First-principles data

## Co2Si5Th4 (space group #65)
r2SCAN results
volume: 21.1 Å³/atom

## FeNi2Te (space group #139)
r2SCAN results
volume: 16.8 Å³/atom

## GdHOSe (space group #11)
r2SCAN results
volume: 17.4 Å³/atom

## BiIn2LaO6 (space group #31)
HSE06 results
volume: 13.8 Å³/atom

## ClCu7LiMo3O20 (space group #6)
r2SCANh results
volume: 13.0 Å³/atom

## Bi3Mg2Br4 (space group P3), no spin
r2SCAN+rVV10 results
volume: 31.7 Å³/atom

## Zr2CuSi2PSe (space group P4/nmm)
r2SCAN+rVV10 results
volume: 16.6 Å³/atom

## Sb2TeSe2 (space group Pnma)
HSE06+D3 results
volume: 27.2 Å³/atom
measured: Sb2TeSe2 (R3m): volume = 28.79 Å³/atom (diffraction)

## Sc3HfN4 (space group Cmmm)
r2SCAN results
volume: 11.4 Å³/atom

## GdH6NaRb2 (space group #225)
r2SCAN results
volume: 18.8 Å³/atom

## ZnPdSe2 (space group P42/mmc)
r2SCAN results
volume: 22.4 Å³/atom

## NaSiSrTe3 (space group #12)
r2SCAN results
volume: 35.2 Å³/atom